Calculated properties

When P replacing Ge (P_Ge) in ordered Sn0.5Ge0.5 (space group No. 186) (25% P doping) is calculated with DFT-r2SCAN, the unit-cell parameter a is 4.385 Å, the unit-cell parameter c is 6.851 Å, the average distance from the dopant site to its 4 nearest neighbors is 2.605 Å and the per-atom volume change ΔV/V_0 is -0.887 %. When Zr replacing Nb (Zr_Nb) in HfNbCN (space group No. 160) (1/7 substitution) is calculated with DFT-PBEsol, the unit-cell parameter a is 3.173 Å, the unit-cell parameter c is 15.64 Å, the average distance from the dopant site to its 6 nearest neighbors is 2.264 Å and the per-atom volume change ΔV/V_0 is 1.020 %. When vanadium replacing Ti in titania (space group No. 62) (1/8 substitution) is calculated with DFT-PBE, the unit-cell parameter a is 5.931 Å, the length of lattice vector b is 3.745 Å, the unit-cell parameter c is 9.109 Å, the average distance from the dopant site to its 5 nearest neighbors is 1.879 Å and the per-atom volume change ΔV/V_0 is -1.217 %. When ordered Sc0.75In0.25N (space group No. 166) is calculated with DFT-PBEsol, the unit-cell parameter a is 3.203 Å, the unit-cell parameter c is 31.05 Å, the mass density is 5.520 g/cm3, the mean nearest-neighbour distance is 2.243 Å and the closest atom–atom distance is 2.223 Å. We ran DFT-PBEsol on N replacing C (N_C) in Al2CS (space group No. 160) (1/7 substitution) and found that its unit-cell parameter a is 3.415 Å, its unit-cell parameter c is 17.99 Å, its average distance from the dopant site to its 4 nearest neighbors is 1.979 Å and its per-atom volume change ΔV/V_0 is -1.641 %. When ordered Sc0.5Ga0.25Al0.25N (space group No. 82) is calculated with DFT-PBEsol, the unit-cell parameter a is 4.682 Å and the unit-cell parameter c is 9.132 Å. We ran DFT-PBEsol on PtPdSi2 (space group No. 26) and found that its unit-cell parameter a is 3.534 Å, its length of lattice vector b is 6.003 Å, its unit-cell parameter c is 5.549 Å, its mass density is 10.09 g/cm3, its mean nearest-neighbour distance is 2.425 Å and its closest atom–atom distance is 2.410 Å. Experimentally, Sr2Ge (Pnma) has a = 8.13, b = 5.2, c = 9.58 Å (diffraction, on the paper's own axes). We ran DFT-PBE on Co2Si-type distrontium germanide and found that its unit-cell parameter a is 8.191 Å, its length of lattice vector b is 5.196 Å, its unit-cell parameter c is 9.666 Å, its mass density is 4.002 g/cm3, its mean nearest-neighbour distance is 3.230 Å and its closest atom–atom distance is 3.204 Å. When Se replacing Sb (Se_Sb) in Al2SbBi (space group No. 160) (1/7 substitution) is calculated with DFT (LDA), the unit-cell parameter a is 4.373 Å, the unit-cell parameter c is 21.35 Å, the average distance from the dopant site to its 4 nearest neighbors is 2.595 Å and the per-atom volume change ΔV/V_0 is -0.574 %. We ran DFT-r2SCAN on Ga replacing Hg (Ga_Hg) (site 1 of 4) in ordered Cd0.25Hg0.75Te (space group No. 25) (16.7% Ga doping) and found that its unit-cell parameter a is 4.725 Å, its length of lattice vector b is 18.43 Å, its unit-cell parameter c is 6.480 Å, its average distance from the dopant site to its 4 nearest neighbors is 2.721 Å and its per-atom volume change ΔV/V_0 is -0.527 %. When P replacing Te (P_Te) (site 2 of 3) in ordered SbTe0.5Se0.5 (space group No. 156) (1/9 substitution) is calculated with PBE+D3(BJ), the unit-cell parameter a is 4.160 Å, the unit-cell parameter c is 22.62 Å, the average distance from the dopant site to its 3 nearest neighbors is 2.645 Å and the per-atom volume change ΔV/V_0 is -1.654 %. Experimentally, unstrained HgO (trigonal, P3121) has a = 3.577, c = 8.681 Å. When cinnabar-type mercury oxide (biaxially strained by -0.75% in the (0001) plane) is calculated with PBE+D3(BJ), the unit-cell parameter a is 3.622 Å and the unit-cell parameter c is 8.865 Å. We ran DFT-PBEsol on Cd replacing Ga (Cd_Ga) (site 1 of 2) in InGaAlP3 (space group No. 156) (1/6 substitution) and found that its unit-cell parameter a is 3.947 Å, its unit-cell parameter c is 19.67 Å, its average distance from the dopant site to its 4 nearest neighbors is 2.540 Å and its per-atom volume change ΔV/V_0 is 0.882 %. We ran DFT-PBE on PbSnSTe (space group R3m) and found that its unit-cell parameter a is 4.390 Å and its unit-cell parameter c is 21.58 Å. We ran DFT-PBE on Cu replacing Zn (Cu_Zn) in ordered Cd0.5Zn0.5Se (space group No. 160) (1/7 substitution) and found that its unit-cell parameter a is 4.185 Å, its unit-cell parameter c is 20.75 Å, its average distance from the dopant site to its 4 nearest neighbors is 2.463 Å and its per-atom volume change ΔV/V_0 is -0.879 %. When GaAlNAs (space group No. 156) is calculated with DFT-PBEsol, the unit-cell parameter a is 3.565 Å, the unit-cell parameter c is 5.990 Å, the mass density is 4.674 g/cm3, the mean nearest-neighbour distance is 2.060 Å and the closest atom–atom distance is 1.881 Å. Experimentally, CuInSe2 (I-42d) has a = 5.8, c = 11.5 Å (chalcopyrite) and a density of 5.77 g/cm³ (chalcopyrite). We ran DFT-PBE on chalcopyrite CuInSe2 (space group I-42d) and found that its unit-cell parameter a is 5.869 Å, its unit-cell parameter c is 11.81 Å, its mass density is 5.492 g/cm3, its mean nearest-neighbour distance is 2.498 Å and its In–neighbour distance averaged over the 4 closest atoms is 2.658 Å. We ran DFT-PBEsol on C replacing N (C_N) (site 6 of 8) in ordered In0.125Ga0.75Al0.125N (space group No. 6) (12.5% C doping) and found that its unit-cell parameter a is 5.290 Å, its length of lattice vector b is 3.193 Å, its unit-cell parameter c is 11.30 Å, its average distance from the dopant site to its 4 nearest neighbors is 1.994 Å and its per-atom volume change ΔV/V_0 is 1.755 %. We ran DFT-PBE on NbMoN2 (space group No. 194) and found that its unit-cell parameter a is 2.909 Å, its unit-cell parameter c is 11.47 Å, its mass density is 8.567 g/cm3, its mean nearest-neighbour distance is 2.206 Å and its closest atom–atom distance is 2.203 Å. When Cl replacing Se (Cl_Se) (site 2 of 4) in WSSe (space group No. 156) (1/12 substitution) is calculated with PBE+D3(BJ), the unit-cell parameter a is 3.209 Å, the unit-cell parameter c is 24.87 Å, the average distance from the dopant site to its 3 nearest neighbors is 2.491 Å and the per-atom volume change ΔV/V_0 is -0.658 %. We ran DFT-PBEsol on LiMg6MnO8 (space group P4/mmm) and found that its unit-cell parameter a is 4.196 Å and its unit-cell parameter c is 8.399 Å. When Pb3S2Se (space group No. 139) is calculated with DFT-PBE, the unit-cell parameter a is 4.302 Å, the unit-cell parameter c is 18.23 Å, the mass density is 7.528 g/cm3, the mean nearest-neighbour distance is 2.995 Å and the closest atom–atom distance is 2.972 Å. In experiments on InTe (I4/mcm), a = 8.444, c = 7.136 Å and the density is 6.29 g/cm³ (298 K). When tetragonal indium monotelluride (space group No. 140) is calculated with DFT-PBE, the unit-cell parameter a is 8.593 Å, the unit-cell parameter c is 7.202 Å, the mass density is 6.056 g/cm3, the mean nearest-neighbour distance is 3.039 Å and the In–neighbour distance averaged over the 4 closest atoms is 3.233 Å. When Sb replacing Pb (Sb_Pb) in ordered PbS0.5Se0.5 (space group No. 166) (+1.5% equibiaxial strain in (0001) ∥ cubic {111}, replacing 1 in every 14) is calculated with DFT-PBEsol, the unit-cell parameter a is 4.308 Å, the unit-cell parameter c is 20.39 Å, the average distance from the dopant site to its 6 nearest neighbors is 2.848 Å and the per-atom volume change ΔV/V_0 is -0.861 %.